First-principles data

When SrMn3InAl7Te16 (space group P1) is calculated with HSE06, the mean atomic volume is 33.6 Å^3/atom.
When La2NbVO6 (space group P21/c) is calculated with r2SCAN, the theoretical bandgap is 0.34 eV.
We ran r²SCAN+rVV10 on Mg$_2$CdF$_6$ (space group Pbcn) and found that its bulk modulus B is 75 GPa.
We ran r²SCAN+rVV10 on the chalcopyrite LiGaTe$_2$(211) surface (space group I$\bar{4}$2d) and found that its surface formation energy is 0.53 J/m^2.
When PbMg$_{15}$Sb$_8$N$_{24}$ (space group P1) is calculated with r²SCANh, the theoretical SOC-corrected band gap is 1.39 eV, the ρ is 4.74 g/cm3 and the energy above the convex hull of competing phases is 67 meV/atom.
We ran HSE06 on PbGa$_8$Ti$_7$O$_{28}$ (space group P1) and found that its ΔH$_f$ is -2.39 eV atom⁻¹.
When the (011) surface of FeCo2Ge2As4 (space group P21/c) (no spin) is calculated with r2SCAN, the surface formation energy is 1.24 J/m^2.
When the GdSi$_{62}$P(02$\bar{2}$1) surface (space group R3m) is calculated with r2SCAN (remark: may be polar), the surface formation energy is 1.38 J/m^2.
When Na3Lu4YAg2O10 (space group P-3m1) is calculated with HSE06, the theoretical bandgap is 3.93 eV.
We ran LDA on KNaCaY$_2$ZrSb$_2$TeBr$_2$ (space group P4/nmm) and found that its shear modulus of elasticity is 22 GPa and its elastic modulus is 57 GPa.
We ran r²SCAN+rVV10 on Sr2MgIn3 (space group Fmmm) (remark: 61% if the elements aren't told apart) and found that its largest {hkl} Wulff area fraction is 39 %.
When Gd$_7$GaNbV$_7$O$_{32}$ (space group Cm) is calculated with HSE06 (remark: the magnetic order is undecided), the largest atom-resolved magnetic moment is 6.88 μ_B, the spontaneous magnetization is 0.13 T and the energy of the lowest non-ferromagnetic order relative to the ferromagnetic state is -1 meV per magnetic atom.
We ran HSE06 on Mg$_4$Zn$_7$O$_{11}$ (space group Cc) and found that its theoretical E$_g$^dir is 3.43 eV.
We ran r2SCAN on Pr$_6$Pt$_4$Sn$_3$ (space group I4/mcm) and found that its mean atomic volume is 27.0 Å^3/atom.
We ran r2SCAN on Zr$_3$W$_2$C$_4$ (space group P$\bar{3}$m1) and found that its net magnetization is 0.00 μ_B/atom.
When DyPaO$_4$ (space group P4/mmm) is calculated with r2SCAN, the bulk modulus B is 215 GPa.
When the Ta$_3$Mo$_8$N$_{18}$(320) surface (space group Amm2) is calculated with r2SCAN, the surface formation energy is 2.19 J/m^2.
When vaterite-type YBO$_3$ (space group C2/c) is calculated with an estimate of Ce³⁺'s light (r²SCAN+U ΔSCF and a learned potential's force constants, scaled to measurement), the estimated photon energy of 5d → 4f emission from trivalent cerium is 3.22 eV.
We ran r2SCAN on the (100) surface of Pd2CuAl (space group I4/mmm) and found that its E$_{vac}$ − E$_F$ is 4.57 eV.
We ran RPBE on the ScTi$_4$N$_6$(130) surface (space group Cmcm) and found that its DFT-RPBE adsorption energy E$_{ads}$ of H is -0.61 eV, its DFT-RPBE OH adsorption energy is -0.46 eV and its DFT-RPBE adsorption energy of atomic hydrogen minus that of OH is -0.15 eV.
We ran HSE06 on K$_2$Mo$_3$S$_{13}$ (space group P31m) and found that its theoretical bandgap is 2.22 eV.
We ran r2SCAN on Ac$_2$O$_2$Te (space group P$\bar{3}$m1) and found that its ρ is 8.12 g/cm3, its energy above the convex hull of competing phases is 119 meV/atom and its cohesive energy is 6.16 eV atom⁻¹.
We ran r2SCAN on NaMgCd$_3$InO$_6$ (space group C2) and found that its ρ is 6.81 g/cm3, its energy above the convex hull of competing phases is 44 meV/atom and its cohesive energy is 3.82 eV atom⁻¹.
When Ca$_2$Sn$_5$Te$_8$ (space group P4/mmm) is calculated with r²SCAN+rVV10, the theoretical bandgap is 0.00 eV.